compound & symmetry & system & theory & remark & result & experiment \\
\hline
Ta₂NdRbO₆ & Pmma & - & r²SCAN+rVV10 & - & ρ 8.79 g/cm3; decomposition energy ΔEd (compound minus competing phases) 104 meV per atom; density of states at the Fermi level 0.32 per eV per atom & - \\
Al₂Be₃Sr₂B₂O₁₁ & I-4m2 & NM calculation & r2SCAN meta-GGA & - & ρ 4.07 g/cm3; atomization energy per atom 6.20 eV per atom & - \\
TiCaP₂O₆ & P2₁ & - & r²SCAN+U & - & cell volume per atom 13 Å³ per atom & - \\
Zn₂SeS & Pna2₁ & light: 405, lifetime: 1, gap: HSE06, bands: semilocal & a photovoltaic cell's simulation (drift-diffusion, with HSE06's gap and AMSET on r²SCAN's bands) & - & laser power converter efficiency at a wavelength of 405 nm 66.9 %; open-circuit voltage under 405 nm laser illumination 2.44 V; zero-bias spectral responsivity (SR) at a laser wavelength of 405 nm 319 mA/W; fill factor under 405 nm laser illumination 86 % & - \\
FeGa2Sn & P4/nmm & - & r2SCAN meta-GGA & - & cell volume per atom 18 Å³ per atom & - \\
CuFeO2 & I213 & - & r²SCAN+U & - & ρ 3.75 g/cm3; decomposition energy ΔEd (compound minus competing phases) 242 meV per atom & CuFeO2 (delafossite, R-3m): density 5.41 g/cm³ (natural mineral) \\
Mo₄Al₂O₉ & P321 & - & r²SCAN+U & - & cell volume per atom 11 Å³ per atom & - \\
Ca₅Si₆O₁₇·6H₂O & Cm & - & r²SCAN+rVV10 & - & ΔHf -2.4 eV per atom & - \\
Hf₂ScNa₅S₈ & C2/m & - & HSE06 hybrid DFT & the crystal is unstable & voltage window width ΔV (vs. Na) 0.89 V & - \\
Co3Al2 & I4/mmm & double counting: fixed, bands: r2scan, kelvin: 600 & r²SCAN+DMFT at 600 K with a fixed double counting, paramagnetic & - & Eg (DMFT, paramagnetic) 0.0 eV; largest persistent on-site moment along one axis in the paramagnetic DMFT solution 0.59 Bohr magnetons; max. local √⟨m_z²⟩ (DMFT) 1.45 Bohr magnetons & - \\
Al₁₇BeFe₉ & I4mm & - & r2SCAN meta-GGA & - & ρ 4.79 g/cm3; decomposition energy ΔEd (compound minus competing phases) 34 meV per atom; atomization energy per atom 4.18 eV per atom; density of states at the Fermi level 0.26 per eV per atom & - \\
Hf₅C₂ & R-3m & - & r2SCAN meta-GGA & - & cell volume per atom 17 Å³ per atom & - \\
Ga₅ScAs & P4/mmm & - & r2SCAN meta-GGA & - & ρ 6.02 g/cm3; decomposition energy ΔEd (compound minus competing phases) 245 meV per atom; atomization energy per atom 3.22 eV per atom; density of states at the Fermi level 0.41 per eV per atom & - \\
Mg₅B₂ & Pmmm & - & r2SCAN meta-GGA & - & ΔHf 0.0 eV per atom & - \\
(2-1-13) VCr₂MnTe₆ surface & R-3 & - & r2SCAN meta-GGA & - & E_vac − EF 5.1 eV & - \\
GaPdS₃ & C2/m & - & r²SCAN+rVV10 & - & net spin moment 0.0 μ_B/atom & - \\
L21 AlHfCo₂ & - & - & r2SCAN meta-GGA & - & bulk elastic modulus 162 GPa & - \\
aluminum orthoborate & C2/c & - & r2SCAN meta-GGA & - & bulk elastic modulus 252 GPa & AlBO3 (R-3c): bulk modulus 207.2 GPa (synchrotron powder XRD in a diamond anvil cell at room temperature) \\
PdFeSi & Pnma & double counting: fixed, bands: pbesol, kelvin: 600 & PBEsol+DMFT at 600 K with a fixed double counting, paramagnetic & - & Eg (DMFT, paramagnetic) 0.0 eV; DFT+DMFT mass enhancement factor 3.25; coefficient of the T-linear electronic heat capacity per formula unit in DMFT 35.4 mJ/(mol K²); largest persistent on-site moment along one axis in the paramagnetic DMFT solution 1.28 Bohr magnetons; max. local √⟨m_z²⟩ (DMFT) 2.04 Bohr magnetons & - \\
In2TeSe4 & C2 & - & r²SCAN+rVV10 & - & net spin moment 0.0 μ_B/atom & - \\
Mn₂W₂Ti & R-3m & - & r2SCAN meta-GGA & - & ρ 12.02 g/cm3; decomposition energy ΔEd (compound minus competing phases) 234 meV per atom; atomization energy per atom 5.26 eV per atom; density of states at the Fermi level 0.87 per eV per atom & - \\
FeGa2Al & Cmcm & - & r2SCAN meta-GGA & - & cell volume per atom 14 Å³ per atom & - \\
NiInGaO4 & P4122 & - & r²SCAN+U & - & net spin moment 0.0 μ_B/atom & - \\
InPdCoSc & P4/nmm & - & r2SCAN meta-GGA & - & ΔHf -0.6 eV per atom & - \\
AlCu₃P₂ & Pmm2 & - & r²SCAN+rVV10 & - & cell volume per atom 15 Å³ per atom & - \\
MoNbBa₂O₆ & Fm-3m & - & r²SCAN+U & - & non-collinear energy gain ΔE at fixed cell and atomic positions 0.0 meV per magnetic atom; noncollinear stabilization energy relative to the most stable collinear configuration 0.0 meV per magnetic atom; noncoplanar stabilization energy relative to the most stable coplanar or collinear spin configuration 0.0 meV per magnetic atom & - \\
RuMnBaH₆ & P6₃mc & - & HSE06 hybrid DFT & - & calculated bandgap 3.4 eV & - \\
MoInAuS₄ & P2 & - & r²SCAN+rVV10 & - & ΔHf -0.7 eV per atom & - \\
Cu₄MnC₂S₂ & P-1 & - & r²SCAN+rVV10 & - & cell volume per atom 14 Å³ per atom & - \\
copper antimony diselenide & Cmc2₁ & - & r2SCAN meta-GGA & - & calculated bandgap 0.4 eV & CuSbSe2 (Pnma): optical gap 1.05 eV \\
Cr₂Pt₉PdFeTe₂₀ & P3m1 & - & r2SCAN meta-GGA & - & calculated bandgap 0.0 eV & - \\
ZrCrCuS₄ & P4₁22 & - & r2SCAN meta-GGA & - & ρ 4.23 g/cm3; decomposition energy ΔEd (compound minus competing phases) -34 meV per atom; atomization energy per atom 4.81 eV per atom & - \\